At the DFT (PBE) level, Fe7Ni in Im-3m (-0.8% biaxial strain in the (111) plane) shows a magnetization M of 2.23 μB per atom. According to CHGNet 0.3.0 (machine-learned potential), HfWCo in Fmmm (-1.5% biaxial strain in the (100) plane) has a strain energy E_s of 4.794 meV/atom and a mean in-plane stress σ_∥ (positive = tensile) of -2.953 GPa. According to DFT-LDA, rhombohedral InBi2SbS6 in R3m, No. 160 has an effective mass of electrons of 0.24 m_0. According to DFT (PBEsol), trigonal NiZnRb2Cl6 in P-3m1, No. 164 has an E_f of -1.37 eV per atom. According to PET-OMAD-S (machine-learned potential), zinc-blende BP in F-43m, No. 216 has a mean atomic volume of 11.5 Å3/atom. In experiments on it, the volume is 11.77 Å³/atom (diffraction). At the r2SCAN meta-GGA level, rhombohedral Sn2Co3 in R-3m, No. 166 ((0001) plane strained biaxially by +4.5%) shows a magnetization M of 0.89 μB per atom. According to r2SCAN meta-GGA, L12 GaFe3 has a magnetization M of 1.80 μB per atom. According to DFT (PBEsol), GeSi2N4 in Pm (+1.2% biaxial strain in the (001) plane) has an effective mass of electrons of 0.40 m_0. At the DFT (PBE) level, orthorhombic SnGeSi2O8 in Cmmm, No. 65 shows an effective mass of electrons of 0.29 m_0. At the SevenNet-0 (machine-learned potential) level, monoclinic Nb2Ta8B5 in C2/m, No. 12 shows a modulus of rigidity (Hill average) of 32.08 GPa and an aggregate Young's modulus Y (VRH) of 90.51 GPa. At the MACE-MPA-0+D3(BJ) (machine-learned potential) level, trigonal Al2HgSiO6 in P-3m1, No. 164 (remark: without LO-TO splitting) shows a maximum zone-center phonon frequency (no LO-TO splitting) of 868 cm-1. At the DFT (PBE) level, GeTe in F-43m shows a mean atomic volume of 38.3 Å3/atom. As measured, GeTe (Fm-3m) has a volume of 27.16 Å³/atom (diffraction). At the Stillinger-Weber (force field) level, a two-dimensional structure of MoWSe3Te (uniaxial strain of -1.5% parallel to the shortest primitive vector) shows a strain energy E_s of 2.478 meV/atom and a uniaxial stress (tension positive) of -1.626 N/m. At the MACE-MPA-0 (machine-learned potential) level, rhombohedral ZnSiO3 in R32, No. 155 shows a mean atomic volume of 9.2 Å3/atom. As measured, ZnSiO3 (C2/c) has a volume of 11.05 Å³/atom (diffraction). At the DFT (PBE) level, tetragonal Al5CuW2 in P4/mmm, No. 123 (uniaxial strain ∥ [100]: +0.8%) shows a mean atomic volume of 14.9 Å3/atom. According to DFT (PBE), orthorhombic Bi2Na2O3Se in Imm2, No. 44 has an E_f of -1.11 eV per atom. According to DFT-LDA, Al3InN4 in Pm-3m (-2% uniaxial strain along [110]) (remark: doubtful) has a directionally averaged hole effective mass (harmonic mean) of 0.406 m_0. According to HSE06@PBE, KLaHf2O6 in Amm2 has a calculated E_gap of 5.50 eV. At the rVV10 level, 1T-TiSe2 shows an E_f of -1.08 eV per atom. According to r2SCAN meta-GGA, orthorhombic TiCaAsI in Pmm2, No. 25 has an electronic DOS in a window of about ±0.2 eV centered on the Fermi energy of 0.260 states/eV per atom, a mean magnitude of the group velocity on the Fermi surface of 2.426 10⁵ m/s, a spin polarization near the Fermi level of 99.83 % and a largest atomic spin magnetic moment of 1.496 Bohr magnetons. At the DFT (PBE) level, orthorhombic SnGeTi2O8 in Pmmm, No. 47 (+1.6% [001] uniaxial strain, lateral dimensions fixed) shows an effective mass of electrons of 0.47 m_0. According to HSE06 hybrid DFT, CuCd2GaS4 in I-42m has a calculated E_gap of 1.76 eV. According to DFT (PBEsol), orthorhombic TiCrCuS4 in Imma, No. 74 ((100) plane strained biaxially by +0.5%) has a mean atomic volume of 16.9 Å3/atom. At the Tersoff (force field) level, hexagonal GeSi3 in P-6m2, No. 187 ((11-20) plane strained biaxially by +0.75%) shows a mean atomic volume of 20.9 Å3/atom.